Formula & Symmetry & System & expt. & Theory & Bulk modulus [GPa] \\
\hline
rhombohedral InAlO$_{3}$ & R$\bar{3}$c, No. 167 & - & - & r2SCAN & 206 \\
cubic ordered Sn$_{0.5}$Si$_{0.5}$O$_{2}$ & F$\bar{4}$3m, No. 216 & - & - & rev-vdW-DF2 & 98 \\
monoclinic YLuTa$_{2}$O$_{8}$ & P2, No. 3 & - & - & MACE-MPA-0+D3(BJ) (machine-learned potential) & 136 \\
hexagonal zirconium mononitride & P$\bar{6}$m2, No. 187 & - & ZrN (Fm-3m): bulk modulus 248 GPa & PBE & 223 \\
tetragonal Li$_{4}$PbSe$_{2}$I$_{2}$ & P4/mmm, No. 123 & - & - & PBE+D3 & 26 \\
tetragonal YAl$_{4}$N$_{5}$ & I4/m, No. 87 & - & - & PET-OMAD-S+D3(BJ) (machine-learned potential) & 230 \\
cubic GaPt$_{7}$ & Fm$\bar{3}$m, No. 225 & - & - & PBEsol & 270 \\
tetragonal PbCdS$_{2}$ & P4/mmm, No. 123 & - & - & LDA & 74 \\
monoclinic Ga$_{3}$As$_{2}$Sb & Pm, No. 6 & using the Al$_{3}$As$_{2}$Sb cell parameters & - & MACE-MPA-0+D3(BJ) (machine-learned potential) & 65 \\
monoclinic Ag$_{2}$BiAsS$_{4}$ & C2/m, No. 12 & - & - & PET-OMat-S+D3(BJ) (machine-learned potential) & 73 \\
PbSnTe2 & P4/mmm & - & - & PBE & 40 \\
cubic lutetium hexaboride & Pm$\bar{3}$m, No. 221 & - & - & r2SCAN & 182 \\
cubic Cd$_{3}$In & Pm$\bar{3}$m, No. 221 & - & - & PBE & 38 \\
trigonal ZnPbPAs & P3m1, No. 156 & - & - & LDA & 62 \\
rock-salt CaS & Fm-3m & - & bulk modulus 64 GPa (high-pressure equation of state) & PBEsol & 62 \\
titanium mononitride & - & - & bulk modulus 325 GPa (cubic) & GFN1-xTB (tight binding) & 238 \\